Simulation summary

rev-vdW-DF2 gives hexagonal PbS [#186] (-1% equibiaxial strain in (0001)) a calculated band gap of 0.27 eV. Experiment gives unstrained PbS (Fm-3m) a band gap of 0.41 eV (bulk).
HSE06 predicts that CaHfSe3 [Amm2] has a calculated band gap of 0.66 eV.
HSE06 predicts that tetragonal HgCu<sub>3</sub>Au<sub>4</sub> [#139] has a calculated band gap of 0.00 eV.
HSE06 gives rhombohedral Hg<sub>2</sub>Sn<sub>2</sub>S<sub>3</sub>Te [#160] a calculated band gap of 0.91 eV.
ωB97X gives monoclinic Ag<sub>2</sub>BeSiS<sub>4</sub> [#5] (I-4 configuration) a calculated band gap of 8.57 eV.
HSE06+D3 predicts that trigonal Ga<sub>2</sub>TeS [#164] (P-3m1 ordering, 17% unlike pairs) has a calculated band gap of 0.65 eV.
HSE06 gives tetragonal Nb<sub>5</sub>Ge<sub>3</sub> [#140] (+0.5% equibiaxial strain in (100)) a calculated band gap of 0.00 eV. When unstrained Nb5Ge3 (I4/mcm) is measured, the band gap is 0 eV (a metal, no gap).
LDA gives 4H-SnS<sub>2</sub> (pressurized to 6 GPa) a calculated band gap of 0.58 eV. Experiment gives SnS2 (4-layer polytype, P63mc) at ambient pressure a band gap of 2.22 eV (optical absorption).
rev-vdW-DF2 gives ZrSnS2Se2 [Cm] a calculated band gap of 0.00 eV.
LDA predicts that TiNiGe [P-62m] (+1.6% biaxial strain in the (10-10) plane) has a calculated band gap of 0.00 eV.
rev-vdW-DF2 predicts that tetragonal CuPd<sub>7</sub> [#139] has a calculated band gap of 0.00 eV.
r2SCAN predicts that tetragonal MnS [#136] (pressurized to 7.5 GPa) has a calculated band gap of 0.77 eV.
HSE06 predicts that TlSe-type GaInTe<sub>2</sub> (under uniaxial strain of +2% in the [100] direction) has a calculated band gap of 0.26 eV.
HSE06 predicts that V7Ru [I4/mmm] (-4.5% uniaxial strain along [001], other dimensions held) has a calculated band gap of 0.00 eV.
vdW-DF2 gives CoRu2Ni3Si6 [P4mm] a calculated band gap of 0.00 eV.
HISS gives trigonal Al<sub>4</sub>Cu<sub>5</sub>Co [#156] a calculated band gap of 0.00 eV.